DFT results

MgSc2S4 (Fd-3m) by PBEsol -> volume 21.2 Å³/atom [lab value: volume 21.43 Å³/atom (diffraction)]
MgCd₂Zn₃Se₆ (P31m), -1.2% uniaxial strain parallel to [11̄00] by PET-OMAD-S+D3(BJ) (machine-learned potential) -> volume 23.9 Å³/atom
HfNF (F4̄3m) by r²SCAN -> volume 11.2 Å³/atom
RbPb₂PBr₂ (P6̄m2), +2% equibiaxial strain in (0001) by RPBE -> volume 36.6 Å³/atom
Fe2Ni (Fd-3m) by MEAM (force field) -> volume 12.2 Å³/atom
Mn₃Pt₃Ni₂ (P4mm) by PBEsol (remark: not the ground state) -> volume 13.2 Å³/atom
VNiGeSi (Pmn21) by PET-OMat-S (machine-learned potential) -> volume 13.0 Å³/atom
AlGaMgO4 (R3m) by PBEsol -> volume 10.3 Å³/atom
Pb₂CuO₃ (Immm) by PBEsol -> volume 14.8 Å³/atom
ZrPtS₄ (P2/m), -3% equibiaxial strain in (100) by PET-MAD-S 1.6+D3(BJ) (machine-learned potential) -> volume 20.1 Å³/atom
B11 TiCu, +0.8% uniaxial strain parallel to [100] by EAM (force field) -> volume 14.9 Å³/atom [lab value: unstrained TiCu (P4/nmm): volume 14.22 Å³/atom (diffraction)]
ordered GaTe₀.₂₅Se₀.₇₅ (P3m1) by PBE+D3(BJ) -> volume 25.7 Å³/atom